Simulation summary

| Crystal | Space group | Case | Functional | Mean atomic volume [Å3/atom] | experimental value |
|---|---|---|---|---|---|
| Hf₂AsTe₄Br | Pmm2, orthorhombic | - | rev-vdW-DF2 | 27.7 | - |
| BaGe₂S₅ | Fd3̄m, cubic | - | r²SCAN+rVV10 | 26.0 | volume = 25.84 Å³/atom (diffraction) |
| TlMnCrCl6 | F-43m | - | r²SCAN+U+rVV10 | 25.4 | - |
| ZrTiTc | I4mm, tetragonal | - | r2SCAN | 17.8 | - |
| AgCdAl₈ | R3m, rhombohedral | - | r2SCAN | 16.6 | - |
| LiGe₂As₃ | Cmc2₁, orthorhombic | - | r²SCAN+rVV10 | 22.8 | - |
| Bi2SeS2 | P3m1 | - | r2SCAN | 28.6 | - |
| AsSBr | Ama2 | - | r²SCAN+D4 | 30.7 | - |
| ScZrPt₂ | P3̄m1, trigonal | - | PBEsol | 17.9 | - |
| Re₂Ga | P6₃/mmc, hexagonal | - | r2SCAN | 14.6 | - |
| Li₂NiP₂ | Cmcm, orthorhombic | - | r²SCAN+rVV10 | 17.3 | - |
| Pt₄Ge₃As₂Se₃ | R3, rhombohedral | - | r2SCAN | 18.4 | - |
| CaMn₂P₂ | P3̄m1, trigonal | - | HSE06+D3 | 19.3 | - |
| CsPbH | R3̄m, rhombohedral | - | r2SCAN | 35.6 | - |
| AlSbI₅ | C2, monoclinic | no spin | r²SCAN+D4 | 45.1 | - |
| Tl₂Ag₂ThTe₄ | C2/m, monoclinic | - | r²SCAN+rVV10 | 31.2 | - |
| Mg2Al | P-62m | - | PBEsol | 20.3 | - |
| Pt₂ZnGe₂ | P3̄m1, trigonal | - | r2SCAN | 16.8 | - |
| molybdenum diphosphide (MoP₂) | C2/m, monoclinic | - | r2SCAN | 14.6 | - |
| LuIr₃Si₂ | P6/mmm, hexagonal | - | r2SCAN | 15.9 | - |
| IrPtBe₃ | I4mm, tetragonal | - | r²SCAN+rVV10 | 10.4 | - |
| nickel fluorosilicate (NiSiF₆) | R3̄, rhombohedral | - | r²SCAN+U | 10.8 | - |
| ThRh3Ga2 | P6/mmm | - | r²SCAN+rVV10 | 17.0 | - |
| CdBrF | Pnma, orthorhombic | - | r2SCAN | 22.4 | - |